Simulation summary

Nb6Mo5Ru (Immm)
functional: HISS
DOS near EF (about ±0.4 eV): 0.491 states/eV per atom

BaCa3Pd (Pm-3m), neutral calcium-on-barium antisite defect (Ca(Ba)), 35-atom supercell
functional: GGA-PBEsol
DOS near EF (about ±0.4 eV): 0.860 states/eV per atom

ordered W0.25Mo0.75Fe2 (P3m1), neutral iron monovacancy (V(Fe)) (site 1 of 4), 36-atom supercell
functional: r²SCAN
DOS near EF (about ±0.4 eV): 0.789 states/eV per atom
spin polarization near the Fermi level: -2.51 %
total magnetization of the cell: 60.51 Bohr magnetons
maximum site-projected spin moment: 2.866 Bohr magnetons

RuCo5 (P-3m1)
functional: LDA (VWN)
DOS near EF (about ±0.4 eV): 1.110 states/eV per atom
spin polarization near the Fermi level: -31.31 %
maximum site-projected spin moment: 1.650 Bohr magnetons

Sn3Ge4 (P-1), Tl substituting for Sn (site 3 of 3), 1 in 12
functional: LDA
DOS near EF (about ±0.4 eV): 0.139 states/eV per atom

Rh2NiGa3 (P4/mmm), neutral rhodium monovacancy (V(Rh)), 24-atom supercell
functional: r²SCAN
DOS near EF (about ±0.4 eV): 0.417 states/eV per atom

Hf5ZrFeSn2 (Amm2)
functional: GGA-PBEsol
DOS near EF (about ±0.4 eV): 0.899 states/eV per atom
ΔH_mix relative to Zr6FeSn2 (P-62m) and Hf6FeSn2 (P-62m): 10.64 meV atom⁻¹

Zn3In2Ge3N8 (Cmm2), neutral nitrogen monovacancy (V(N)) (next to 3 Ge and 1 In), 32-atom supercell
functional: r²SCAN
DOS near EF (about ±0.4 eV): 0.139 states/eV per atom

CuAl2O4 spinel, chlorine dopant on an oxygen site (Cl(O)), 1/16 substitution
functional: r²SCAN
DOS near EF (about ±0.4 eV): 0.232 states/eV per atom
spin polarization near the Fermi level: -91.11 %
total magnetization of the cell: 3 Bohr magnetons
maximum site-projected spin moment: 0.651 Bohr magnetons

ordered Si0.5Sn0.5 (I-4m2), germanium dopant on a tin site (Ge(Sn)) (next to 4 Sn), x_Ge = 20%
functional: HSE06
DOS near EF (about ±0.4 eV): 0.013 states/eV per atom

Ca2Au4Ga3Sn (C222)
functional: HSE12
DOS near EF (about ±0.4 eV): 0.308 states/eV per atom

WH (P-3m1)
functional: HSE06
DOS near EF (about ±0.4 eV): 0.285 states/eV per atom

Sr8RhAu2 (C2/m)
functional: optB88-vdW
DOS near EF (about ±0.4 eV): 0.660 states/eV per atom

Zr4Ta2Si5 (C2/m)
functional: HSE06
DOS near EF (about ±0.4 eV): 0.360 states/eV per atom

NiAlCu3 (Cm)
functional: HSE06
DOS near EF (about ±0.4 eV): 0.298 states/eV per atom

Co9Se8 (I4/mmm)
functional: PBEsol+SOC
DOS near EF (about ±0.4 eV): 0.538 states/eV per atom

fluorite UO2, neutral uranium monovacancy (V(U)), 24-atom supercell
functional: OFR2
remark: doubtful
DOS near EF (about ±0.4 eV): 0.819 states/eV per atom
spin polarization near the Fermi level: 91.21 %

Mg4Ta3MnN8 (R-3m), C substituting for N (next to 3 Mg and 3 Ta), 1 in 16
functional: GGA-PBEsol
DOS near EF (about ±0.4 eV): 0.311 states/eV per atom
spin polarization near the Fermi level: -32.36 %
total magnetization of the cell: 3.119 Bohr magnetons
maximum site-projected spin moment: 1.633 Bohr magnetons

ordered ScAs0.25Sb0.75 (Cmmm), selenium dopant on an antimony site (Se(Sb)) (site 2 of 2), 1/12 substitution
functional: HSE06
DOS near EF (about ±0.4 eV): 0.146 states/eV per atom

SrZn3 (Pmmn), magnesium dopant on a zinc site (Mg(Zn)) (site 1 of 2), x_Mg = 4.17%
functional: MS-B86bl
DOS near EF (about ±0.4 eV): 0.460 states/eV per atom

NbNi4Al5 (P4/mmm)
functional: r²SCAN
DOS near EF (about ±0.4 eV): 0.409 states/eV per atom

Au13Cu3 (Amm2), neutral gold monovacancy (V(Au)) (site 6 of 7), 32-atom supercell
functional: HSE06
DOS near EF (about ±0.4 eV): 0.226 states/eV per atom

Ta2NiPd3Au2 (C222)
functional: GGA-PBEsol
DOS near EF (about ±0.4 eV): 0.609 states/eV per atom
VRH shear modulus G: 78.07 GPa
isotropic Young's modulus in the Voigt–Reuss–Hill (VRH) scheme: 210.5 GPa
largest normal-mode wavenumber at the simulation cell's Brillouin-zone center: 218.1 cm-1
ΔH_mix relative to TaPd2Au (I4/mmm) and TaNi2Au (I4/mmm): 22.46 meV atom⁻¹
νH: 0.348

Y8InSn5 (I-4), neutral yttrium monovacancy (V(Y)) (site 2 of 2), 28-atom supercell
functional: r2SCAN+SOC
DOS near EF (about ±0.4 eV): 0.581 states/eV per atom

Nb2PtSi2 (C2/m), neutral O interstitial, 30-atom cell
functional: HSE06
remark: doubtful: the average over energy may be far from the value at the Fermi level itself, and can even change the other way
DOS near EF (about ±0.4 eV): 0.314 states/eV per atom

Zr4NbZn3 (P4/mmm)
functional: HSE06
DOS near EF (about ±0.4 eV): 0.674 states/eV per atom

YPtSi (Pnma), lutetium dopant on an yttrium site (Lu(Y)), 1/8 substitution
functional: r2SCAN+SOC
DOS near EF (about ±0.4 eV): 0.367 states/eV per atom

NbMo5Ir2 (P-4m2)
functional: r²SCAN
DOS near EF (about ±0.4 eV): 1.020 states/eV per atom

CoNi (P-6m2)
functional: TASK
DOS near EF (about ±0.4 eV): 0.883 states/eV per atom
spin polarization near the Fermi level: -74.04 %
maximum site-projected spin moment: 1.907 Bohr magnetons
measured: CoNi (alloy, Fm-3m): ordered moment 1.8 μB (for Co, neutron diffuse scattering)

Ti2Mo2C3 (R-3m), neutral titanium monovacancy (V(Ti)), 28-atom supercell
functional: HSE06
DOS near EF (about ±0.4 eV): 0.242 states/eV per atom

Hf4NbCN4 (R3m), neutral hafnium monovacancy (V(Hf)) (site 1 of 4), 30-atom supercell
functional: HSE06
DOS near EF (about ±0.4 eV): 0.192 states/eV per atom

Sr2PdNi3Sn4 (P-4m2), neutral strontium monovacancy (V(Sr)), 30-atom supercell
functional: GAM
DOS near EF (about ±0.4 eV): 0.630 states/eV per atom